## FeCo2Pd (P2/m, monoclinic)
SevenNet-l3i5 (machine-learned potential) results
lowest optical phonon at the zone centre (negative if imaginary): -69.98 cm⁻¹

## ZnSc2O4 spinel
PW91 results
calculated smallest direct gap: 2.993 eV

## PbSnTe2 (Pmma, orthorhombic)
optB88-vdW results
volume: 35.3 Å³/atom

## thortveitite-type In2Si2O7, ε_[100] = +1.2%, uniaxial
GLLB-SC results
calculated smallest direct gap: 5.536 eV

## BaSrZrTiO6 (Pmm2, orthorhombic)
DFT (PBE) results
remark: doubtful
hole mass (harmonic mean over directions): 1.278 m_e

## KMoAl2F6 (Fm-3m, cubic)
DFT (PBE) results
largest spin moment on one atom: 2.504 μB

## B19 TiPd, under uniaxial strain of +4.5% in the [010] direction, other dimensions fixed
DFT (r2SCAN) results
density of states within about 0.2 eV of the Fermi level: 1.215 states/eV per atom
mean Fermi velocity: 2.730 10⁵ m/s
energy relative to the unstrained cell: 23.45 meV/atom
uniaxial stress, positive in tension: 9.762 GPa

## InSb
hybrid DFT (HSE06) results
calculated smallest direct gap: 0.209 eV
experiment: band gap 0.24 eV (zinc blende)

## AsS (Fm-3m, cubic)
DFT (PBEsol) results
remark: doubtful
density of states within about 0.2 eV of the Fermi level: 0.679 states/eV per atom
mean Fermi velocity: 11.28 10⁵ m/s

## Zn3As2O8 (C2/c, monoclinic)
HSE06@PBE results
calculated band gap: 4.17 eV

## Ta3NbO10 (Pmm2, orthorhombic), ε_[001] = +1.5%, uniaxial
DFT (r2SCAN) results
hole mass (harmonic mean over directions): 1.841 m_e
energy relative to the unstrained cell: 2.592 meV/atom
uniaxial stress, positive in tension: 4.537 GPa

## AlB3N4 (Pmm2)
HSE06@PBE results
calculated band gap: 3.94 eV

## LiCaP (P-62m, hexagonal)
DFT (PBEsol) results
remark: doubtful
static dielectric constant: 16.1

## Sr2MgSn2O7 (P-42_1m, tetragonal)
PBE+D3(BJ) results
mean electron effective mass: 0.40 m_e

## Li2MnCoP2 (P-4m2), -0.5% biaxial strain in the (001) plane
DFT (PBE) results
strain normal to the (001) plane: 0.331 %

## Hg2Ga2SSe3, nanosheet
DFT (r2SCAN) results
density of states within about 0.2 eV of the Fermi level: 0.512 states/eV per atom

## NaLaZr2O6 (Fm-3m, cubic)
DFT (PBEsol) results
formation energy: -3.13 eV/atom

## CsRbO (F-43m)
DFT (PBE) results
mean electron effective mass: 0.34 m_e

## cubic diamond (C), (001) biaxial strain, ε = +1.2%
PET-MAD-S 1.6 (machine-learned potential) results
lowest optical phonon at the zone centre (negative if imaginary): 1235 cm⁻¹

## FePtGe2 (P2_1, monoclinic)
WC results
calculated band gap: 0.00 eV

## MoReSn2S8 (Pmm2, orthorhombic), ε_[001] = +1%, uniaxial
rev-vdW-DF2 results
lattice constant a: 3.311 Å
lattice constant b: 11.93 Å
lattice constant c: 6.330 Å
density: 5.153 g/cm³
mean distance to the nearest neighbour: 2.446 Å
shortest distance from Re to its first shell of neighbours: 2.387 Å

## W4SeS7 (Cm, monoclinic), (100) biaxial strain, ε = -3%
r²SCAN+rVV10 results
hole mass (harmonic mean over directions): 0.830 m_e

## Mn5FeSn2 (Amm2, orthorhombic)
MACE-MPA-0 (machine-learned potential) results
volume: 14.2 Å³/atom

## RbV3F10 (Pmma, orthorhombic)
DFT (r2SCAN) results
net magnetic moment: 0.00 μB/atom